Calculated properties

Crystal & Symmetry & Case & Functional & Remark & Result & measured \\
\hline
RhCo₃ & No. 65 & +0.8% biaxial strain in the (010) plane & revPBE & - & near-Fermi-level density of states (DOS, window half-width ≈ 0.2 eV) 1.289 states/eV per atom; near-EF spin polarization -61.13 %; highest spin magnetic moment among all atomic sites 1.844 μB & - \\
Ge₃Si₃N₈ & No. 174 & +0.8% biaxial strain in the (11-20) plane & DFT-PBE & - & a 7.952 Å; c-axis length 3.050 Å; crystallographic density Dx 4.148 g/cm³; mean nearest-neighbour (NN) spacing 1.787 Å; shortest Ge nearest-neighbour distance 1.851 Å; longest Ge–neighbour distance in the first coordination sphere 1.884 Å & - \\
BaCaF₂Cl₂ & No. 99 & -1.6% uniaxial strain along [001] & DFT (LDA) & - & E_strained − E_unstrained 0.887 meV/atom; stress along the uniaxial loading direction (positive for tension) -0.858 GPa & - \\
Ga7CCl12 & R-3 & - & DFT-PBE & - & V/N 22.2 Å³ per atom & - \\
SnSi₇ & No. 11 & +1.6% uniaxial strain along [001] & DFT (LDA) & - & V/N 21.3 Å³ per atom & - \\
Li2S & Fm-3m & on the lattice of Li2Se & DFT (LDA) & - & hole effective mass mh* harmonically averaged over directions 0.751 m_0 & - \\
WC-type NbN & - & - & AM05 & - & V/N 10.8 Å³ per atom & volume 10.44 Å³/atom (diffraction) \\
W2TiVO8 & Immm & +2.4% biaxial strain in the (001) plane, other dimensions held & DFT-PBE & not the ground state; doubtful & net magnetization 0.22 μ_B/atom & - \\